AlBP2 (P3m1) (-3% axial strain in the [1-100] direction) was studied in DFT-r2SCAN (remark: doubtful: the k-points may have missed a band edge, or a crossing of bands), where its calculated band gap equals 0.35 eV. ZrTi2C3 (P-3m1) was studied in PET-MAD-S 1.6 (machine-learned potential), where its E_f equals -1.00 eV atom⁻¹. Within PBE0@PBE, CdZnSe2 (P-4m2) is found to have a calculated direct band gap of 2.374 eV. Experiment gives CdZnSe2 (alloy, F-43m) a band gap of 2.1 eV (experimental value quoted from Adachi's 2009 compilation). Within DFT-PBEsol, CuAl4 (I4/m) is found to have a room-temperature resistivity of 5.1 micro-ohm cm.